formula & symmetry & system & theory & remark & result & expt. \\
\hline
HfTi2SiC4 & P3m1 & - & DD-RSH-CAM & - & computed direct band gap 1.451 eV & - \\
Mg3Cd2ZnSe6 & P3m1 & - & r2SCAN & - & D_calc 4.363 g/cm^3; average nearest-neighbor distance ⟨dNN⟩ 2.564 Å; cell length a 4.218 Å; cell length c 20.67 Å; average distance from the Se site to its 4 nearest neighbors 2.584 Å & - \\
δ-WN & P-6m2 & +1.5% shear strain between [0001] and [1-100] & mBEEF & - & electronic DOS in a window of about ±0.2 eV centered on the Fermi energy 0.479 states/eV per atom; ⟨vF⟩ 7.497 10⁵ m/s; strain energy per atom 0.932 meV atom⁻¹; shearing stress 1.881 GPa & - \\
Ni2GaAl & Fm-3m & - & SOGGA & - & volume per atom 12 Å³/atom & - \\
Al2GeS & I-42d & -1.5% biaxial strain in the (110) plane & r2SCAN & without LO-TO splitting & highest optical phonon frequency at Γ 407 cm^-1 & - \\
BaPt4O8 & R-3m & - & PET-OMat-S (machine-learned potential) & - & volume per atom 17 Å³/atom & - \\
CaHg2 & C2/m & - & PBEsol & - & cell length a 9.796 Å; unit-cell edge length b 7.010 Å; cell length c 4.898 Å; D_calc 10.05 g/cm^3; average nearest-neighbor distance ⟨dNN⟩ 2.989 Å; average distance from Ca to its 14 nearest neighbors 3.354 Å & - \\
Rb2PdF3Br & Amm2 & - & HSE06 & - & computed direct band gap 3.071 eV & - \\
MgScPdCu & F-43m & - & PBEsol & - & electronic DOS in a window of about ±0.2 eV centered on the Fermi energy 0.643 states/eV per atom; ⟨vF⟩ 5.650 10⁵ m/s; Voigt–Reuss–Hill shear modulus 37.53 GPa; modulus of elasticity (Hill average) 100.2 GPa; single-crystal elastic constant C11 132.4 GPa; single-crystal elastic constant C12 84.96 GPa & - \\
HfAg3S4 & P-43m & - & HISS & - & bulk modulus K 22 GPa & - \\
Al5As2Sb3 & I-4m2 & -2% biaxial strain in the (001) plane & r²SCANh & - & computed direct band gap 1.579 eV & - \\
γ′-TaCo3 & - & +0.8% biaxial strain in the (111) plane & HSE06 & - & volume per atom 12 Å³/atom & unstrained TaCo3 (Pm-3m): volume 12.36 Å³/atom (diffraction) \\
Ga2B2AsSb3 & R3m & - & MACE-MPA-0 (machine-learned potential) & without LO-TO splitting & highest optical phonon frequency at Γ 437 cm^-1 & - \\
YMg3 & P63/mmc & on the lattice of YAl3 & r²SCAN+SOC & - & electronic DOS in a window of about ±0.2 eV centered on the Fermi energy 0.564 states/eV per atom & - \\
MgZnRb2F6 & Fm-3m & - & r2SCAN & - & electron effective mass 0.51 m₀ & - \\
Ga2NAs & P-4m2 & - & r2SCAN & doubtful: the gap is so narrow that the bands may be crossed or inverted & computed band-gap energy 0.1 eV & - \\